First-principles data

1. Nb3N in Pnma, (100) surface, 13.7 Å film: PBEsol specific surface energy 2.59 J/m2
2. Al3Ga5N8 in Pm, In incorporated on the Ga sublattice (In_Ga) (site 2 of 5), 20% In doping: SCAN0 calculated largest gap near EF 4.034 eV, calculated occupied-unoccupied gap 4.034 eV
3. CN3Nb2Ti2 in P4mm, O incorporated on the N sublattice (O_N) (site 3 of 3), on 1 of 12 sublattice sites: PBEsol substitution energy E_sub -1.04 eV
4. AsCrPd in P-62m, (10-10) slab, film thickness 11.2 Å: r²SCAN E_vac − EF 4.66 eV
5. HfS4Sn in C2/c: LDA (remark: doubtful: it includes the strain energy of another functional's geometry) heat of formation -1.04 eV atom⁻¹
6. O4Te3U4 in I4/mmm, N incorporated on the O sublattice (N_O), 25% N doping: r²SCAN (remark: doubtful: the cell isn't fully relaxed) average DOS within approximately ±0.4 eV of the Fermi level 0.860 states/eV per atom, DOS spin polarization near EF 99.59 %, net spin magnetisation per cell 9 Bohr magnetons, max. atomic spin moment ms 2.457 Bohr magnetons
7. CuMoTi in P4/nmm, neutral Mo antisite on the Cu site (Mo_Cu), cell size N_atoms = 24: vdW-DF3-opt1 average DOS within approximately ±0.4 eV of the Fermi level 0.670 states/eV per atom
8. NbGaF6, (001) film, about 13 Å thick (on the ordered crystal's own axes), with Br for the outermost F: HSE06 calculated band gap Eg 3.69 eV
9. NbRhNi2 in Pmmn: r2SCAN-L calculated band gap Eg 0.00 eV
10. Pt, (10-10) film, about 10 Å thick, with Ag for the outermost Pt: r²SCAN E_vac − EF 4.82 eV
11. GeOs2Si in P21: LDA (remark: doubtful: it includes the strain energy of another functional's geometry) excess enthalpy over a mechanical mixture of P213 OsGe and P213 OsSi 11.93 meV atom⁻¹
12. CuHfSn in P63mc, Ti incorporated on the Hf sublattice (Ti_Hf), on 1 of 12 sublattice sites: HSE06 substitution energy E_sub 0.29 eV
13. Ba2MgGa3Al4 in P-4m2, neutral Al vacancy (site 3 of 3), 30-atom cell, from the pure elements: r2SCAN+SOC (remark: doubtful: it includes the strain energy of another functional's geometry) energy of formation 0.61 eV
14. Zr5Se7O in R3m: MACE-MPA-0 (machine-learned potential) volume per atom 23.6 Å3/atom
15. BaPdGe2 in R-3m: LDA calculated band gap Eg 0.00 eV
16. TiIrCoAl in P4mm, (110) surface, 6.4 Å film: HSE03 average DOS within approximately ±0.2 eV of the Fermi level 0.482 states/eV per atom
17. In5P4Sb in I-4: PBEsol heat of formation -0.18 eV atom⁻¹
18. CoSn2Y6 in P31m, Al incorporated on the Sn sublattice (Al_Sn), on 1 of 6 sublattice sites: HSE06 (remark: doubtful: it includes the strain energy of another functional's geometry) substitution energy E_sub 0.86 eV
19. ZrIrPdAl in F-43m: PET-OMat-S (machine-learned potential) lowest zone-center optical phonon frequency (negative if imaginary) 82.35 cm^-1
20. ZrSn4S2Se8 in Cm, sheet, 1 layer: rVV10 ionisation energy 6.00 eV
21. rock-salt ZrN in Fm-3m, H substituting for N, 1 in 16: LDA (remark: doubtful: it includes the strain energy of another functional's geometry) substitution energy E_sub 3.46 eV
22. copper zinc silicon selenide (Cu2ZnSiSe4) in Pmn21, Sb incorporated on the Cu sublattice (Sb_Cu), on 1 of 8 sublattice sites: PBEsol calculated largest gap near EF 0.204 eV, calculated occupied-unoccupied gap 0.204 eV; vs measured: Cu2ZnSiSe4 (Pmn21): band gap 2.35 eV (roughly, a direct gap, at room temperature, by electrolyte electroreflectance, on a single crystal)
23. CuSScSe in C2/m, (001) slab, film thickness 11.7 Å: HSE06 specific surface energy 0.26 J/m2
24. As3Be4Rb in P4/mmm, neutral Rb vacancy (V_Rb), 32-atom cell, μi = μi(pure element): MACE-MPA-0 (machine-learned potential) energy of formation 1.17 eV